First-principles data

Within DFT-HSE06, PbS3Si [R3c] (-2% [0001] uniaxial strain) is found to have a computed smallest direct gap of 2.040 eV.
Within DFT-r2SCAN, MgO2Zn [P4mm] (+1.5% [001] uniaxial strain) is found to have a computed smallest direct gap of 3.577 eV. Experimentally, MgO2Zn (alloy, P63mc) has a band gap of 4.5 eV (film).
Ba2OS [R-3m] (+1% biaxial strain parallel to (0001)) was studied in HSE06@PBE, where its computed smallest direct gap equals 3.236 eV.
O2Ti [Fd-3m] (biaxially strained by +2.25% in the (001) plane, cell otherwise fixed) was studied in DFT-HSE06, where its computed smallest direct gap equals 4.778 eV. Measurements on unstrained O2Ti (anatase, I41/amd) find a smallest direct gap of 3.5 eV.